First-principles data

- Mg2ZnO3 in P-3m1, -3% uniaxial strain along [0001]: GGA-PBEsol lowest optical phonon frequency at Γ (imaginary shown as negative) 153.4 cm^-1
- Mg1 O4 Ti2 in Fd-3m, at 5 GPa: RPBE calculated energy gap 0.00 eV
- ordered AlP<sub>0.5</sub>Sb<sub>0.5</sub> in P4/mmm: GGA-PBEsol atomic volume 19.8 Å3/atom
- ferruccite (NaBF4) in Cmcm, +1.2% shear strain between [010] and [001]: GGA-PBEsol static dielectric constant ε<sub>0</sub> 4.7
- Al1 Ti1 in P-6m2, +0.8% biaxial strain in the (11-20) plane: PET-OMat-S (machine-learned potential) (remark: without LO-TO splitting) maximum zone-center phonon frequency (no LO-TO splitting) 317 cm^-1
- C1 N4 Nb5 in R-3m: PET-OMAD-S (machine-learned potential) atomic volume 10.6 Å3/atom
- trigonal Te in P3<sub>1</sub>21, +1% uniaxial strain along [11-20]: PBE+D3 (remark: without LO-TO splitting) maximum zone-center phonon frequency (no LO-TO splitting) 127 cm^-1 [experiment: unstrained Te (P3221): highest zone-centre phonon 142 cm⁻¹ (Raman)]
- La4LuSc3O12 in P-1, +4.5% shear strain between [010] and [100]: GGA-PBE hole effective mass (harmonic mean over directions) 1.162 m0
- Si8 Ti5 V3 in Cmmm, +1% uniaxial strain along [001]: GGA-PBEsol atomic volume 13.6 Å3/atom
- Al1 Ga2 Lu1 O6 in Cm, -3% biaxial strain in the (001) plane: PET-OMAD-S (machine-learned potential) E<sub>strain</sub> 12.57 meV per atom, average in-plane stress (σ<sub>xx</sub> + σ<sub>yy</sub>)/2 (tensile > 0) -4.498 GPa
- Se4 V1 Zr1, freestanding sheet, +1.2% biaxial strain in its plane: GGA-PBEsol total magnetic moment per atom 0.18 μB/atom
- Au7 Fe1 in I4/mmm: GGA-PBEsol atomic volume 16.6 Å3/atom
- C4 Hf1 Mo1 Ti2 in C2/m, -1.2% uniaxial strain along [010]: PET-OMAD-S (machine-learned potential) atomic volume 10.4 Å3/atom
- InNaO in P4/mmm, +1.5% biaxial strain in the (001) plane: GGA-PBEsol atomic volume 17.0 Å3/atom
- B4 Re1 Th1 in Cmmm, +2% biaxial strain in the (001) plane, other dimensions held: GGA-PBEsol electronic DOS in a window of about ±0.4 eV centered on the Fermi energy 0.305 states/eV per atom, E<sub>strain</sub> 16.18 meV per atom, average in-plane stress (σ<sub>xx</sub> + σ<sub>yy</sub>)/2 (tensile > 0) 11.27 GPa
- WSe2 in P63/mmc, on the lattice of WS2: optB88-vdW lowest optical phonon frequency at Γ (imaginary shown as negative) 38.07 cm^-1
- Co1 Ru3 in Imm2, +1.5% uniaxial strain along [010]: GGA-PBEsol electronic DOS in a window of about ±0.2 eV centered on the Fermi energy 1.058 states/eV per atom, average v<sub>F</sub> 3.941 10⁵ m/s, spin polarisation of the electronic states near the Fermi level 4.79 %, largest atomic spin magnetic moment 0.719 Bohr magnetons, E<sub>strain</sub> 4.519 meV per atom, uniaxial tensile stress (negative in compression) 7.771 GPa
- Mg1 Nb2 O9 Pb3 in P-3m1: r²SCAN ΔH<sub>f</sub> -2.29 eV atom⁻¹
- α-Si3N4 in P31c, -2.4% biaxial strain in the (0001) plane: GGA-PBEsol E<sub>strain</sub> 18.16 meV per atom, average in-plane stress (σ<sub>xx</sub> + σ<sub>yy</sub>)/2 (tensile > 0) -11.66 GPa
- DyLaRu6C4 in P6/mmm, +2.4% biaxial strain in the (11-20) plane: PET-OMat-S (machine-learned potential) atomic volume 13.3 Å3/atom
- Ga1 In2 O6 Sc1 in P-6m2: MACE-MPA-0 (machine-learned potential) atomic volume 12.6 Å3/atom
- La1 Na1 O6 Zr2 in P4/mmm: LAK (remark: doubtful) hole effective mass (harmonic mean over directions) 1.488 m0
- As1 Bi1 Ga2 in P-4m2: PBE+D3 (remark: doubtful: it includes the strain energy of another functional's geometry) energy per atom referenced to the P3m1 structure -23.54 meV per atom
- B1 N1 in F-43m: LDA (remark: without LO-TO splitting) maximum zone-center phonon frequency (no LO-TO splitting) 1068 cm^-1 [experiment: highest zone-centre phonon 1056 cm⁻¹ (zinc blende (cubic), Raman scattering)]
- Co1 Mn1 Ni3 Pd3 in P-4m2, -1% biaxial strain in the (001) plane: CHGNet 0.3.0 (machine-learned potential) E<sub>strain</sub> 1.047 meV per atom, average in-plane stress (σ<sub>xx</sub> + σ<sub>yy</sub>)/2 (tensile > 0) -1.294 GPa
- ordered K<sub>0.5</sub>NaLi<sub>0.5</sub>O in I4mm: MACE-MPA-0 (machine-learned potential) (remark: doubtful: the cell is unstable against strain in DFT) elastic constant C<sub>11</sub> 54.87 GPa, elastic constant C<sub>12</sub> 3.36 GPa, elastic constant C<sub>13</sub> 21.36 GPa, elastic constant C<sub>33</sub> 54.96 GPa, elastic constant C<sub>44</sub> -5.99 GPa
- Mo2Se3Te in P3m1, +2.4% biaxial strain in the (0001) plane: PBE+D3(BJ) atomic volume 21.6 Å3/atom
- N6 Sc5 Y1 in Pmmm, -3% biaxial strain in the (001) plane, other dimensions held: r²SCAN average nearest-neighbor distance 2.218 angstrom, d<sub>min</sub>(N–first shell) 2.204 angstrom, maximum first-shell N–neighbour separation r<sub>max</sub> 2.338 angstrom
- Pb5Ge11 in P3m1, +2% biaxial strain in the (0001) plane: r²SCAN atomic volume 29.2 Å3/atom
- scheelite LaNbO<sub>4</sub>, +1.5% biaxial strain in the (001) plane, other dimensions held: GGA-PBE average nearest-neighbor distance 1.990 angstrom, d<sub>min</sub>(Nb–first shell) 1.880 angstrom, maximum first-shell Nb–neighbour separation r<sub>max</sub> 1.880 angstrom
- Ge2 Pb1 Si1 in P-4m2: GGA-PBEsol ΔH<sub>f</sub> 0.21 eV atom⁻¹
- O4 Sb4 Se1 Te1 in C2/m: GGA-PBE ΔH<sub>f</sub> -0.83 eV atom⁻¹